{"compound": "B2 Mg1 S6 Sr2", "space_group": "#12", "system": "(100) slab, thickness t = 14.5 Å", "method": "r2SCAN+SOC", "remark": "doubtful: it includes the strain energy of another functional's geometry", "surface formation energy [J m-2]": 0.50}
{"compound": "SrCo2As2", "space_group": "I4/mmm", "measured": "a = 3.947, c = 11.773 Å (ThCr2Si2-type body-centred tetragonal, diffraction)", "method": "DFT-PBEsol", "cell parameter a [angstrom]": 3.909, "lattice constant c [angstrom]": 11.43, "ρ [g/cm3]": 6.757, "avg. NN distance rNN [angstrom]": 2.483, "minimum interatomic distance [angstrom]": 2.299}
{"compound": "Li2ClF", "space_group": "P4/mmm", "system": "(110) surface, 4.8 Å film", "method": "DFT-PBE", "remark": "doubtful: the cells may differ in a second way, such as a distortion that only some of them made, so their differences needn't come from the stated change", "surface formation energy [J m-2]": -0.07}
{"compound": "N3 Ti1 Zr2", "space_group": "#164", "system": "(10-10) slab, thickness t = 5.5 Å", "method": "DFT-PBE", "average DOS within approximately ±0.2 eV of the Fermi level [states/eV per atom]": 0.565}